Simulation summary

Crystal, Space group, Case, Theory, Remark, Volume per atom [Å³ per atom], lab value
tetragonal MnN, -, uniaxial [110] strain of +3%, r²SCAN+rVV10, -, 9.2, -
monoclinic Pb4Cd2Se3Te3, #8, -, SOGGA, -, 28.2, -
ZnAl2SnN4, I-4, -, DFT-HSE06, -, 11.8, -
InGaAsSb, Pmm2, -1.5% uniaxial strain along [100], DFT-PBEsol, -, 28.2, -
cubic TiRuAl2 intermetallic, #216, 12 GPa, MS2, -, 13.5, -
3R-WS2, -, -, GFN1-xTB (tight binding), doubtful: it relaxed to a cell whose proportions differ from the given one's by over 8%, 16.9, volume = 17.74 Å³/atom (diffraction)
Pt3Pd, I4/mmm, +3% biaxial strain in the (001) plane, r²SCAN+SOC, -, 15.4, -
tetragonal Ta2W2Mo intermetallic, #107, uniaxial [100] strain of +2%, SevenNet-l3i5 (machine-learned potential), -, 16.8, -
trigonal NbVS3Te, #156, -, HSE06+D3(BJ), -, 18.9, -
cubic Rh3Ir intermetallic, #221, uniaxial [001] strain of +1.5%, DFT-r2SCAN, -, 13.9, -
trigonal RbCu3SSe, #156, -, r²SCAN+SOC, -, 26.1, -
orthorhombic TiIrPtNi intermetallic, #47, -, DFT-HSE06, -, 13.5, -
orthorhombic In, #63, -, DFT-PBEsol, -, 25.8, In (I4/mmm): volume = 26.14 Å³/atom (diffraction)
InBiSb2Se2Te4, Pm, -, r²SCAN+D3(BJ), -, 30.8, -
Cr3Si-type Ti3Pt, -, 4.5 GPa, mBEEF, -, 15.2, Ti3Pt (Pm-3n) at ambient pressure: volume = 15.91 Å³/atom (diffraction)
tetragonal RbF2 (rubidium fluoride), #139, uniaxial [100] strain of +3%, DFT-HSE06, -, 19.9, -
HfTiCN, I41md, -, HISS, -, 10.8, -
NaCl-type InTe, -, (111) in-plane biaxial strain of -2.4%, rSCAN, -, 29.6, unstrained InTe (Fm-3m): volume = 29.22 Å³/atom (diffraction)
L21 ScCu2In, -, (001) in-plane biaxial strain of -2%, DFT (LDA), -, 15.0, unstrained ScCu2In (Fm-3m): volume = 16.09 Å³/atom (diffraction)
monoclinic Na2TlInI4 (sodium thallium indium iodide), #10, -, DFT-r2SCAN, -, 38.5, -
triclinic SeOF2, #1, -, DFT (LDA), -, 13.9, SeOF2 (Pca21): volume = 16.44 Å³/atom (diffraction)
monoclinic ScYO4 (scandium yttrium oxide), #8, -, DFT-r2SCAN, -, 11.7, -
YAuS2, R-3m, -, DFT-PBEsol, -, 26.0, -
monoclinic AlSn2GeC3N, #6, -, DFT-HSE06, -, 13.5, -
orthorhombic CaSnS3 (calcium tin sulfide), #62, -, DFT-PBEsol, -, 21.9, -
orthorhombic ZrAu intermetallic, #63, -, DFT-r2SCAN, -, 20.4, -
KCuF2, I-42d, -, PET-MAD-S 1.6+D3(BJ) (machine-learned potential), -, 15.1, -
AlGa3O4F4, P-6m2, -, HISS+SOC, -, 11.2, -
orthorhombic Sc3Sb2S, #71, -, DFT-r2SCAN, -, 22.8, -
SnSSe, P63mc, -, rVV10, -, 25.2, -
CaNiIn2, Cmcm, -, HSE03, -, 21.5, -
cubic HfFe5 intermetallic, #216, 2.5 GPa, r²SCAN+rVV10, -, 13.0, -